First-principles data

Y2NBrCl2 in C2/m
functional: HSE06
computed direct band gap: 3.42 eV
bandgap calculated with spin–orbit coupling (SOC): 2.99 eV

K3Cr(CO3)(PO4) in P2_1/m, no. 11
functional: HSE06
computed direct band gap: 4.10 eV

Nb3O7F in Cmmm, no. 65
functional: HSE06
computed direct band gap: 2.76 eV
bandgap calculated with spin–orbit coupling (SOC): 2.21 eV
experiment: band gap = 3.39 eV (powder, UV-Vis diffuse reflectance)

MnVO4 in C2/m, no. 12
functional: r2SCAN+U
computed direct band gap: 1.60 eV

CuAs2O6 in C2/m, no. 12
functional: HSE06
computed direct band gap: 3.69 eV

Sm5As2O10Cl in C2/m, no. 12
functional: HSE06
remark: 4f levels left out
computed direct band gap: 4.54 eV

NaLiSnF6 in P-31c, no. 163
functional: HSE06
computed direct band gap: 8.00 eV
bandgap calculated with spin–orbit coupling (SOC): 7.92 eV
computed minimum direct band gap with spin-orbit coupling: 7.99 eV

C14H11KO4 in C2/c, no. 15
functional: HSE06
computed direct band gap: 4.70 eV
bandgap calculated with spin–orbit coupling (SOC): 4.46 eV

Rb2CePuS4 in P2/m, no. 10
functional: HSE06
computed direct band gap: 2.29 eV

ZnSnP2 in P-4m2, no. 115
functional: HSE06
computed direct band gap: 1.35 eV
bandgap calculated with spin–orbit coupling (SOC): 1.26 eV
computed minimum direct band gap with spin-orbit coupling: 1.32 eV
experiment: ZnSnP2 (I-42d): band gap = 1.66 eV (298 K, direct); ZnSnP2 (chalcopyrite, I-42d): band gap = 1.66 eV (at Γ)

(CH3NH3)2KRuBr6 in P-3m1, no. 164
functional: HSE06
computed direct band gap: 2.05 eV

Na2Sr3CeS6 in C2/m
functional: HSE06
computed direct band gap: 2.46 eV
bandgap calculated with spin–orbit coupling (SOC): 2.32 eV

AcZn3N3 in P63/m
functional: HSE06
computed direct band gap: 1.50 eV
bandgap calculated with spin–orbit coupling (SOC): 1.50 eV
computed minimum direct band gap with spin-orbit coupling: 1.50 eV

K2Sn2Ge2O7 in P-3m1, no. 164
functional: HSE06
computed direct band gap: 4.06 eV
bandgap calculated with spin–orbit coupling (SOC): 3.30 eV
computed minimum direct band gap with spin-orbit coupling: 4.06 eV

Sn2Sb2Te5 in P-3m1, no. 164
functional: HSE06
computed direct band gap: 0.44 eV
bandgap calculated with spin–orbit coupling (SOC): 0.12 eV
computed minimum direct band gap with spin-orbit coupling: 0.12 eV

C21H34O4SSi in P1
functional: HSE06
computed direct band gap: 4.95 eV
bandgap calculated with spin–orbit coupling (SOC): 4.94 eV

C8H21NO3Se in P-1
functional: HSE06
computed direct band gap: 6.09 eV
bandgap calculated with spin–orbit coupling (SOC): 6.07 eV

Sr2ZnRuO5 in Cmc2_1, no. 36
functional: HSE06
computed direct band gap: 2.53 eV

C17H19IrOS in P-1
functional: HSE06
computed direct band gap: 2.94 eV
bandgap calculated with spin–orbit coupling (SOC): 2.89 eV
computed minimum direct band gap with spin-orbit coupling: 2.89 eV

Rb5K3H8 in R-3m, no. 166
functional: HSE06
computed direct band gap: 3.98 eV
bandgap calculated with spin–orbit coupling (SOC): 3.97 eV

tetragonal BaPbO3 in I4/mcm, no. 140
functional: HSE06
computed direct band gap: 0.34 eV
bandgap calculated with spin–orbit coupling (SOC): 0.32 eV
computed minimum direct band gap with spin-orbit coupling: 0.32 eV

SrMgGe in P4/nmm, no. 129
functional: HSE06
computed direct band gap: 0.20 eV
bandgap calculated with spin–orbit coupling (SOC): 0.00 eV

TlNpTiO6 in P312
functional: HSE06
computed direct band gap: 2.34 eV
bandgap calculated with spin–orbit coupling (SOC): 1.99 eV
computed minimum direct band gap with spin-orbit coupling: 2.05 eV

CeCrP2N6 in C2/c, no. 15
functional: HSE06
computed direct band gap: 0.62 eV